Simulation summary

formula & symmetry & system & method & remark & theoretical direct gap E_g,dir [eV] & experimental value \\
\hline
GaAlAsSb & R3m & +2% biaxial strain in the (10-10) plane & GW (G₀W₀@PBE) & - & 0.833 & - \\
1T-HfS2 & P-3m1 & +2% biaxial strain parallel to (0001), zero out-of-plane strain & GW (G₀W₀@PBE) & - & 3.028 & - \\
Mo3SSe7W & - & two-dimensional crystal, biaxially strained in plane by +1% & LAK & - & 1.415 & - \\
Ge7Se6Te & C2/m & - & PBE0 & - & 0.806 & - \\
rhombohedral Al4C3 & - & uniaxial strain ε = -2% along [0001] & mBJ & - & 2.627 & - \\
Mg4O8PbSi & F-43m & +3% biaxial strain parallel to (111), zero out-of-plane strain & HSE06@PBE & - & 2.995 & - \\
YScSi2O7 & C2 & - & GW (G₀W₀@PBE) & - & 7.627 & - \\
TaN & I41md & -1% biaxial strain in the (110) plane & PBEsol0 & doubtful: the step to a band edge, which was taken from another method's bands, may not hold here & 2.077 & - \\
CdHgMgTe3 & P3m1 & - & GW (G₀W₀@PBE) & - & 0.817 & - \\
B1 BrNa & - & (001) plane strained biaxially by -1.2% & AM05 & - & 4.182 & unstrained BrNa (NaCl structure, Fm-3m): band gap = 7.5 eV (approximate value) \\
InGaSe2 & R3m & +4.5% uniaxial strain along [1-100], other dimensions held & PBE0@PBE & doubtful: a single step from semilocal orbitals may not be sound here & 1.024 & - \\
tetragonal PbTiO3 & P4mm & - & GW (G₀W₀@PBE) & - & 3.901 & - \\
Ge2HfO8Zr & I-4m2 & - & RPBE+U & - & 4.093 & - \\
2H-CuInO2 & - & (0001) plane strained biaxially by -1.2% & PBE0 & - & 3.459 & - \\
Cs2Sn2Br3I3 & Pmmm & - & HSE06@PBE & - & 0.921 & Cs2Sn2Br3I3 (alloy, Pm-3m): band gap = 1.56 eV (diffuse reflectance) \\
GaIn2N3 & Cmcm & - & HSE06 hybrid DFT & - & 1.246 & - \\
MgCd2S3 & P63mc & +2% biaxial strain in the (10-10) plane & r2SCAN meta-GGA & - & 1.769 & - \\
ordered MoS1.25Se0.75 & Pm & - & r²SCAN+rVV10 & - & 1.331 & - \\
ordered Hf0.25Zr0.75O2 & Pmm2 & (100) plane strained biaxially by +1.6% & optB88-vdW & - & 4.201 & - \\
Cd2HgMg2S5 & R3m & uniaxial strain ε = -2.25% along [0001] & HSE06 hybrid DFT & - & 1.974 & - \\
RbAu3Se2 & P-3m1 & - & GLLB-SC & - & 3.023 & - \\
H2Yb & Pnma & uniaxial strain ε = -1% along [100] & HSE06 hybrid DFT & 4f levels left out & 4.998 & - \\
Ge2Sb2Se5 & P-3m1 & - & HSE06 hybrid DFT & - & 0.367 & - \\
Li2Rb2Se3Te & P3m1 & P = 0.5 GPa & GW (G₀W₀@PBEsol) & - & 1.717 & - \\